Calculations on AlGaInP3 (010) [#44] (slab thickness = 5.9 Å) with GGA-PBEsol yield an E_vac − E_VBM of 5.34 eV.
Calculations on a two-dimensional structure of 3R-tungsten disulfide (1-layer slab) with r²SCAN+rVV10 yield an E_vac − E_VBM of 5.89 eV. In experiments on WS2 (R3m), the ionisation energy is 5.74 eV (film, 1 layer).
Calculations on a two-dimensional structure of Pt2SnS2Te3Se with GGA-PBEsol (remark: doubtful) yield an E_vac − E_VBM of 5.34 eV.
Calculations on the (001) face of TiO2 (titanium dioxide) [#62] (slab thickness = 13.5 Å) with SCAN yield an E_vac − E_VBM of 6.91 eV. When TiO2 (P42/mnm) is measured, the ionisation energy is 7.36 eV (single crystal, (001) face, photoelectron spectroscopy).
Calculations on the (100) surface of rutile HfO2 [P42/mnm] (4.8 Å film) with HSE06@PBE yield an E_vac − E_VBM of 8.88 eV.
With DFT-LDA, we obtain for the (0001) face of LuOF (lutetium oxyfluoride) [#166] (slab thickness = 12.4 Å) an E_vac − E_VBM of 6.86 eV.
With DFT-LDA, we obtain for wurtzite gallium antimonide (10-10) (slab thickness = 15.2 Å) an E_vac − E_VBM of 4.69 eV. Measurements on GaSb (F-43m) find an ionisation energy of 4.76 eV.
With PBE0@PBE, we obtain for the (110) surface of zinc-blende GaN [F-43m] (8.0 Å film) an E_vac − E_VBM of 6.97 eV. As measured, GaN (P63mc) has an ionisation energy of 7.5 eV (p-type; sum of electron affinity and band gap).
With HSE, we obtain for GaTlPAs (11-20) [#160] (slab thickness = 8.3 Å) an E_vac − E_VBM of 5.36 eV.
Calculations on B1 cesium iodide (001) (slab thickness = 7.8 Å) with GGA-PBE yield an E_vac − E_VBM of 5.20 eV. When CsI (Pm-3m) is measured, the ionisation energy is 6.45 eV (photoelectric threshold).
Calculations on a sheet of GaSe [P-6m2] (4 layers) with r²SCAN yield an E_vac − E_VBM of 5.43 eV. When GaSe (P-6m2) is measured, the ionisation energy is 5.4 eV (ultraviolet photoemission in ultrahigh vacuum).
Calculations on a (110)-oriented slab of InP (indium phosphide) (around 8 Å in thickness) with PBE+D3 yield an E_vac − E_VBM of 5.22 eV.
Calculations on zincblende indium antimonide (110) (slab thickness = 4.6 Å) with WC yield an E_vac − E_VBM of 4.69 eV. In experiments on it, the ionisation energy is 4.77 eV (single crystal, (110) face, photoelectric threshold).
With GGA-PBEsol, we obtain for chalcopyrite BeSiAs2 (110) (slab thickness = 11.3 Å) an E_vac − E_VBM of 5.16 eV.
Calculations on AgCaAs (11-20) [#194] (slab thickness = 4.4 Å) with r²SCAN yield an E_vac − E_VBM of 4.13 eV.
With GGA-PBEsol, we obtain for the (010) face of InTe (indium monotelluride) [#12] (slab thickness = 6.7 Å) an E_vac − E_VBM of 4.82 eV.
Calculations on α-lithium gallate (11-20) [#166] (slab thickness = 4.4 Å) with GGA-PBE yield an E_vac − E_VBM of 5.49 eV.
With HSE06@PBE, we obtain for the (11-20) surface of HgAs2O6 [P-31m] (9.9 Å film) an E_vac − E_VBM of 8.22 eV.
With GGA-PBEsol, we obtain for the (110) surface of thortveitite-type In2Ge2O7 [C2/m] (10.6 Å film) an E_vac − E_VBM of 7.23 eV.
With HSE, we obtain for the (11-20) surface of ilmenite NaSbO3 [R-3] (8.0 Å film) an E_vac − E_VBM of 8.11 eV.
Calculations on a sheet of W2SSe3 [Pmc21] (1 layer) with DFT-LDA (remark: doubtful) yield an E_vac − E_VBM of 5.67 eV.
Calculations on ordered Cd0.2Zn0.8Se (100) [#119] (slab thickness = 4.1 Å) with GGA-PBE yield an E_vac − E_VBM of 5.69 eV.
Calculations on the (11-20) surface of w-BN [P63mc] (5.1 Å film) with GGA-PBE yield an E_vac − E_VBM of 6.45 eV.
With GGA-PBE, we obtain for w-indium nitride (11-20) (slab thickness = 5.4 Å) an E_vac − E_VBM of 5.18 eV.
With HSE06@PBE, we obtain for ordered CsO3Br0.5Cl0.5 (010) [#8] (slab thickness = 9.6 Å) an E_vac − E_VBM of 7.54 eV.
Calculations on AlBNAs (11-20) [#160] (slab thickness = 6.5 Å) with DFT-LDA yield an E_vac − E_VBM of 5.12 eV.
With GGA-PBEsol, we obtain for the (010) surface of Ge2SiN4 [P21/m] (7.6 Å film) an E_vac − E_VBM of 5.92 eV.
With GGA-PBE, we obtain for the (101) face of La2O2Te (lanthanum oxytelluride) [#139] (slab thickness = 11.8 Å) an E_vac − E_VBM of 2.75 eV.
With GGA-PBEsol, we obtain for a (001) film of ZnWO4 (about 7 Å thick, with Se for the outermost O) an E_vac − E_VBM of 4.78 eV.
Calculations on the (110) face of LiAlF4 (lithium tetrafluoroaluminate) [#215] (slab thickness = 5.9 Å) with GGA-PBEsol yield an E_vac − E_VBM of 9.88 eV.
Calculations on a two-dimensional structure of ordered AlTe0.5Se0.5 [#160] (3 ML) with vdW-DF-cx (remark: doubtful) yield an E_vac − E_VBM of 5.13 eV.
Calculations on a two-dimensional structure of ordered InSe0.5S0.5 [#160] (2 ML) with RPBE+D3 (remark: doubtful) yield an E_vac − E_VBM of 5.97 eV.